Formula  Symmetry  Case  Method  Remark  Result  measured
LaSbSiO₆  #182  -  HSE06 hybrid DFT  -  magnetization M 0.00 Bohr magnetons per atom  -
TlScTe₂  #166  temperature: 300  r2SCAN meta-GGA  -  c-axis lattice thermal conductivity at 300 K from the Boltzmann transport equation with r2SCAN 0.90 W/mK  -
TlCoAsO4  P21  temperature: 300  r2SCAN+U  without scattering by spins  largest principal value of the r2SCAN+U BTE lattice thermal conductivity tensor at 300 K 0.79 W/mK; κ_l,avg (300 K, isotopically pure, BTE, r²SCAN+U) 0.65 W/mK; a-axis lattice thermal conductivity κ_lat at 300 K (r2SCAN+U, phonon BTE) 0.53 W/mK; lattice thermal conductivity along the b axis at 300 K (BTE, r2SCAN+U) 0.79 W/mK; phonon thermal conductivity in the c direction at 300 K from the BTE with r2SCAN+U force constants 0.63 W/mK  -
Zn3Te2S  Cmc21  -  DD-RSH-CAM with spin-orbit coupling  -  calculated bandgap energy 2.82 eV  -
Cu₅HgSn₂Te₄Se₄  #111  (001)-oriented surface  r2SCAN meta-GGA  -  surface energy per unit area 0.39 J/m^2  -
Mn₂Ni₈Ga₃Al₂Si  #160  -  r2SCAN meta-GGA  -  enthalpy of formation -0.41 eV per atom  -
rhombohedral perovskite LaNiO₃  -  -  r2SCAN meta-GGA  -  enthalpy of formation -2.50 eV per atom  -
ScTi₂B₄C  #194  -  phonons alone in r2SCAN, at 300 K  -  electron MFP at 300 K from r²SCAN 16.2 nm  -
Bi₂SeS₂  #166  -  r2SCAN+rVV10  -  lattice thermal conductivity κ_a at 300 K from r2SCAN BTE calculations 3.12 W/mK; lattice thermal conductivity along the b axis at 300 K (BTE, r2SCAN) 3.12 W/mK; c-axis lattice thermal conductivity at 300 K from the Boltzmann transport equation with r2SCAN 0.94 W/mK; Λ at κ_cum/κ_L = 0.5 (r2SCAN phonon BTE, 300 K) 31.7 nm; isotopically pure average lattice thermal conductivity at 300 K (r2SCAN, BTE) 2.40 W/mK; relative weight of four-phonon processes in the scattering of heat-conducting phonons at 300 K (r2SCAN Boltzmann transport) 9.0 %  Bi2SeS2 (Pnma): thermal conductivity 0.72 W/(m K) (polycrystal, 98% dense, 295 K, less the electrons' part, laser flash), thermal conductivity 0.87 W/(m K) (polycrystal, 99% dense, 295 K, less the electrons' part, laser flash)
Cs4GeSe4  P-43n  -  r2SCAN+rVV10  -  magnetization M 0.00 Bohr magnetons per atom  -
Na₃SrNiBi₅  #11  -  r2SCAN, for the best-conducting or the mean polarisation  above a zero of ε1 at 3.77 eV that is too damped to count  lowest plasmon energy (best-conducting or mean polarization) 12.45 eV  -
NiBeP  F-43m  -  r2SCAN meta-GGA  -  shear elastic modulus 21 GPa; Young modulus 61 GPa  -
CsRb₂TaTe₄  #62  -  r2SCAN+rVV10  -  enthalpy of formation -1.00 eV per atom  -
Tl2BaO4  P21/m  -  r2SCANh  -  calculated smallest direct band-gap energy E_g,dir 2.03 eV; density 8.51 g cm⁻³; energy relative to competing phases 30 meV/atom  -
ZnN₂O₂F₄  #59  (011)-oriented surface  r2SCAN+rVV10  -  surface energy per unit area 0.35 J/m^2  -
Bi2AsS2  C2/m  -  r2SCAN+rVV10  -  lattice thermal conductivity κ_a at 300 K from r2SCAN BTE calculations 1.19 W/mK; lattice thermal conductivity along the b axis at 300 K (BTE, r2SCAN) 3.48 W/mK; c-axis lattice thermal conductivity at 300 K from the Boltzmann transport equation with r2SCAN 1.30 W/mK; Λ at κ_cum/κ_L = 0.5 (r2SCAN phonon BTE, 300 K) 24.3 nm; isotopically pure average lattice thermal conductivity at 300 K (r2SCAN, BTE) 2.01 W/mK; relative weight of four-phonon processes in the scattering of heat-conducting phonons at 300 K (r2SCAN Boltzmann transport) 12.0 %  -
PaAu₂Sn  #139  -  r2SCAN meta-GGA  -  max. atomic moment 0.86 Bohr magnetons; spontaneous magnetization 0.00 T; spin polarization ratio at the Fermi energy (absolute value) 0.00 %; E(lowest non-FM order) − E(FM) -24 meV per magnetic atom  -
GeTe  P63mc  -  Boltzmann transport at a constant relaxation time (r2SCAN's bands fitted to HSE06's, with spin-orbit coupling)  -  thermopower at 300 K for hole doping of 10²⁰ cm⁻³ within the constant scattering time approximation 34 μV/K; thermoelectric power factor (PF) anisotropy ratio, best/worst axis, with electron doping optimized for the best axis (T = 300 K) 2.0; complexity factor (n-type, 10²⁰ carriers/cm³, 300 K) 7.7; Fermi surface complexity factor at 300 K for a hole concentration of 10²⁰ cm⁻³ 0.8  -
Zn(NH₂)Cl  #33  -  r2SCAN meta-GGA  -  magnetization M 0.00 Bohr magnetons per atom  -
Sc₄NbN₅  #87  -  r2SCAN meta-GGA  -  magnetization M 0.00 Bohr magnetons per atom  -
Sc₇Ge₂N₁₀  #164  -  r2SCAN meta-GGA  -  shear elastic modulus 97 GPa; Young modulus 237 GPa  -
BiSbCl₆  #31  -  r2SCAN meta-GGA  -  density 3.83 g cm⁻³; energy relative to competing phases 16 meV/atom; cohesive energy (E_coh) 2.66 eV per atom  -
LaNb₃O₈  #51  -  r2SCAN meta-GGA  -  magnetization M 0.00 Bohr magnetons per atom  -
Ti₃Mn₂Ni₅Sb₅  #44  -  r2SCAN meta-GGA  -  V/N 17.2 Å³/atom  -